Calculated properties

tetragonal Cu3S4V [I-42m, No. 121] by DFT-r2SCAN => volume per atom 17.7 Å3/atom; vs experimental value: Cu3S4V (P-43m): volume = 19.59 Å³/atom (diffraction)
orthorhombic Cu2GeSeTe2 [Cmc2_1, No. 36] by HSE06 with spin-orbit coupling where it matters, averaged at 300 K, over all directions => average effective mass of holes with the HSE06 hybrid functional 0.62 m0
tetragonal MoO6Sc2 [P4_2/mnm, No. 136] by DFT-r2SCAN => formation enthalpy -3.06 eV per atom
Rh7In3 [P21/m], (10-2) surface by DFT-r2SCAN => work function φ 4.65 eV
RbVO3 [Pbcm], (130) surface by r²SCAN+rVV10 => specific surface energy 0.43 J/m2
SrLaBi [I4/mmm] by r²SCAN+rVV10 => density 6.68 g/cm3, cohesive energy 3.85 eV per atom, Fermi-level density of states 0.666 per eV per atom
KPrSiSe4 [P21] by DFT-HSE06 (remark: 4f levels left out) => theoretical Eg^dir 3.09 eV, theoretical electronic band gap Eg with SOC included 2.95 eV
orthorhombic In3O7V [Cmcm, No. 63] by DFT-r2SCAN => G 69 GPa, Young modulus 182 GPa
monoclinic CaGe4O9 [C2, No. 5] by DFT-HSE06 => theoretical Eg^dir 5.18 eV, theoretical electronic band gap Eg with SOC included 5.18 eV, density 4.63 g/cm3, decomposition energy ΔEd (compound minus competing phases) 23 meV per atom; vs experimental value: CaGe4O9 (hexagonal): density = 4.61 g/cm³
monoclinic BiIn15O40Pb8 [Cm, No. 8] by DFT-HSE06 => theoretical VBM–CBM gap 1.02 eV
triclinic Ir8La16MgNi7O48 [P-1, No. 2] by r²SCAN+U => formation enthalpy -2.53 eV per atom
orthorhombic As4BaNi4Tl [Cmmm, No. 65] by DFT-r2SCAN => density 7.31 g/cm3, decomposition energy ΔEd (compound minus competing phases) 13 meV per atom, cohesive energy 3.91 eV per atom, Fermi-level density of states 0.61 per eV per atom
orthorhombic AlCuSSe [I2_12_12_1, No. 24] by the study of doping limits (r²SCAN, against HSE06's band edges) => n-type Fermi-level limit below EC 1.225 eV, p-type pinning level E_pin − E_VBM -0.14 eV
BaNb7O9 [P4/mmm] by DFT-r2SCAN => Wulff shape elongation 1, flatness of the Wulff polyhedron 1.36, area fraction of the dominant facet family in the Wulff shape 52 %, mean specific surface energy of the Wulff polyhedron 1.38 J/m2, E_f of a 5 nm nanoparticle -2.354 eV per atom
wurtzite CoO by r²SCAN+U => volume per atom 11.9 Å3/atom; vs experimental value: CoO (Fm-3m): volume = 9.71 Å³/atom (diffraction)
trigonal As2MnTi [P-3m1, No. 164], (01-11) surface by DFT-r2SCAN => work function φ 4.15 eV
monoclinic Ag2Se3Sn [Cc, No. 9], interstitial hydrogen atom by a hydrogen-like model (on r²SCAN+rVV10's band mass) (remark: a hydrogen-like estimate) => distance of the deepest charge transition level from the closer band edge 0.01 eV, donor energy level below the bottom of the conduction band 0.01 eV
triclinic C16O48RhTi7 [P-1, No. 2] by DFT-r2SCAN (remark: the magnetic order is undecided) => magnetic moment per atom 0.01 Bohr magnetons per atom
cubic Sb3Zr4 [I-43d, No. 220], (100) surface by DFT-r2SCAN => specific surface energy 1.19 J/m2
monoclinic CaPtSi [P2_1/c, No. 14], (20-1) surface by DFT-r2SCAN => work function φ 3.06 eV
triclinic Al7InO24Y8 [P-1, No. 2] by r²SCAN0 => theoretical VBM–CBM gap 8.63 eV
hexagonal AsTe3V3 [P6_3/m, No. 176] by DFT-r2SCAN => incompressibility 43 GPa
cubic Cu3OZr3 [Fd-3m, No. 227], interstitial helium atom by DFT-r2SCAN => change in total magnetic moment of the cell on adding one He atom 0.00 μ_B
tetragonal MgPt2Ti [P4/mmm, No. 123] by r²SCAN+rVV10 (remark: the magnetic order is undecided) => largest atom-resolved magnetic moment 0.56 μ_B, magnetisation μ0M 0.00 T, unsigned degree of spin polarisation at EF 0.00 %, min(E_non-FM) − EFM -3 meV per magnetic atom